[r2SCAN+U] CuFeO6Ru2 [Ibca]: ρ = 6.52 g/cm^3, formation energy with respect to competing phases = 148 meV atom⁻¹, total density of states (TDOS) at E_F = 0.28 per eV per atom
[DFT (r2SCAN)] Na3Sn [Fm-3m]: atomic volume = 27.6 Å3/atom
[r2SCAN+rVV10] YCu5O4 [P2/c]: atomic volume = 13.7 Å3/atom
[DFT (r2SCAN)] Ca2Fe2La3N7Nb2P2 [I4/mmm]: modulus of rigidity (G) = 65 GPa, elastic modulus (E) = 164 GPa
[DFT (r2SCAN)] Al3CrRu [P3m1]: atomic volume = 16.2 Å3/atom
[hybrid DFT (HSE06)] Cs2Cu2Fe2LiSe8Ta [P2]: theoretical band gap = 1.50 eV
[DFT (r2SCAN)] ZnAl2Se4 [Fd-3m]: ρ = 4.87 g/cm^3, formation energy with respect to competing phases = 42 meV atom⁻¹, cohesion energy = 3.63 eV/atom [expt.: density = 4.84 g/cm³ (spinel, metastable high-pressure phase, X-ray density)]
[DFT-PBEsol] TaFeSi [Pnma]: bulk modulus B_0 = 252 GPa
[r2SCAN+U] FeO8Si3 [P2]: ρ = 2.39 g/cm^3, formation energy with respect to competing phases = 183 meV atom⁻¹
[DD-r2SCANH] CaC2 [P-1]: E_g^dir − E_g (DD-r2SCANH) = 0.50 eV
[r2SCAN+rVV10] C2PtRb2 [P-3m1]: atomic volume = 25.6 Å3/atom [expt.: volume = 26.08 Å³/atom (diffraction)]
[r2SCAN0] LaNa5O4 [Pmmn]: net magnetization = 0.00 μB/atom
[derived from AFQMC on cohesion (with the RPA's size correction)] LiMgMoN3 [Cc]: correlation energy contribution to cohesion = 2.80 eV/atom
[DFT (r2SCAN)] rock-salt AgF [Fm-3m]: ρ = 7.07 g/cm^3, cohesion energy = 3.01 eV/atom, total density of states (TDOS) at E_F = 0.055 per eV per atom [expt.: density = 7.076 g/cm³ (rock salt (B1)), cohesive energy = 571 kJ/mol (heats of formation)]
[the RPA on formation and cohesion (on r2SCAN's orbitals)] Al4Ge3 [Imm2]: formation energy E_f at the RPA level = 0.03 eV/atom, cohesive energy E_coh from ACFDT-RPA = 3.47 eV/atom
[DFT (r2SCAN)] Nb2O7Tl2 pyrochlore: ρ = 7.82 g/cm^3, formation energy with respect to competing phases = 52 meV atom⁻¹, cohesion energy = 5.48 eV/atom, total density of states (TDOS) at E_F = 0.04 per eV per atom
[spin-polarised G₀W₀@HSE06] Fe2Mg6Ni3O12 [C2], start: HSE06: onset of empty d states above E_C in HSE06-based G0W0 = 0.00 eV
[r2SCAN+rVV10] O6Sn2Zr [Pca21]: formation energy = -2.54 eV/atom
[DFT (r2SCAN)] D019 Fe3Ge(21-30) surface [P63/mmc]: work function = 4.35 eV
[DFT (r2SCAN)] Zr6SnSi2 [Pnnm]: ρ = 6.20 g/cm^3, formation energy with respect to competing phases = 194 meV atom⁻¹, cohesion energy = 5.75 eV/atom, total density of states (TDOS) at E_F = 0.86 per eV per atom
[DFT (r2SCAN)] CoFeGe2 [Cmmm]: highest magnetic moment on any atom = 2.03 μ_B, saturation magnetization = 0.29 T, unsigned degree of spin polarisation at E_F = 24 %, energy advantage of parallel spin alignment over the best alternative arrangement = -16.2 meV per magnetic atom
[DFT-PBEsol] AsCo3Ge2Sc3 [P-62m]: bulk modulus B_0 = 148 GPa
[r2SCAN+rVV10] Ta2VBi [R-3m]: net magnetization = 0.00 μB/atom
[DFT-PBEsol] H3Pr [Pnnm]: atomic volume = 10.1 Å3/atom